Computed values

1. orthorhombic BNbO4 (space group Cmmm), on the lattice of BVO4: B3LYP computed minimum vertical band gap 0.989 eV
2. BiSbSTe2, sheet: r²SCAN computed minimum vertical band gap 1.415 eV
3. AlGaO3 (space group R3c): PBE0 computed minimum vertical band gap 6.887 eV [experiment: AlGaO3 (alloy, R-3c): band gap 6.45 eV (film, XPS energy-loss onset)]
4. GaAlSb2 (space group P-4m2): GGA-PBE computed minimum vertical band gap 0.347 eV
5. hexagonal boron nitride, -1.5% uniaxial strain along [1-100]: HSE06 computed minimum vertical band gap 4.874 eV [experiment: BN (hexagonal (h-BN), P63/mmc): smallest direct gap 6.4 eV (film, 300 K, photocurrent spectroscopy)]
6. Au2NaClBr2 (space group P3m1): HSE03 computed minimum vertical band gap 0.830 eV
7. monoclinic Ge2Sb2Se5 (space group Cm): optB88-vdW (remark: doubtful: the gap is so narrow that the bands may be crossed or inverted) computed minimum vertical band gap 0.261 eV
8. ordered Zr0.5Ti0.5SnS4, nanosheet: LDA computed minimum vertical band gap 0.898 eV
9. M-type LuTaO4 (space group C2/c): PBE0@PBE computed minimum vertical band gap 6.761 eV
10. rhombohedral ordered AlP0.5As0.5 (space group R3m): HSE06@PBE computed minimum vertical band gap 2.883 eV
11. HfZr2TiO8 (space group I-42m), -3% biaxial strain in the (110) plane, other dimensions held: GGA-PBE computed minimum vertical band gap 3.622 eV
12. monoclinic ZnSnF6 (zinc hexafluorostannate) (space group Pm), -1.5% biaxial strain in the (100) plane: GGA-PBE computed minimum vertical band gap 1.869 eV